Simulation summary

cubic O3SnSr, -1% strain applied along the [111] axis by DFT (PBEsol) → cell volume per atom 13.3 Å³ per atom; vs observed: unstrained O3SnSr (Pnma): volume 13.13 Å³/atom (diffraction)
GeSi7 in Pmm2, pressure: 2 GPa by DFT (PBEsol) → cell volume per atom 19.9 Å³ per atom
AgAsBrNi in R3m by MACE-MPA-0 (machine-learned potential) → cell volume per atom 20.8 Å³ per atom
CdSeTeZn in P3m1 by r2SCAN meta-GGA → cell volume per atom 28.7 Å³ per atom
BaZrIn6 in P4/mmm by DFT (PBE) → cell volume per atom 27.2 Å³ per atom
wolframite-type MgWO4 in P2/c, +1.6% biaxial strain in the (100) plane by AM05 → cell volume per atom 11.3 Å³ per atom; vs observed: unstrained MgWO4 (P2/c): volume 10.98 Å³/atom (diffraction)
tetragonal O3W in P4/ncc by r2SCAN meta-GGA → cell volume per atom 13.5 Å³ per atom; vs observed: volume 13.74 Å³/atom (diffraction)
LiF2H in R-3m, -2% biaxial strain in the (0001) plane by revPBE+D3(BJ) → cell volume per atom 8.5 Å³ per atom
ZrTaC2 in P4/mmm, -0.8% biaxial strain in the (001) plane by DFT (PBEsol) → cell volume per atom 11.6 Å³ per atom
Hf2O10Zr3 in R-3m, pressure: 4 GPa by DFT (PBEsol) → cell volume per atom 10.6 Å³ per atom
HfCo3B2 in P6/mmm by DFT (PBE) → cell volume per atom 10.2 Å³ per atom; vs observed: volume 10.27 Å³/atom (diffraction)
BiCdPRu in R3m by DFT (PBE) → cell volume per atom 22.1 Å³ per atom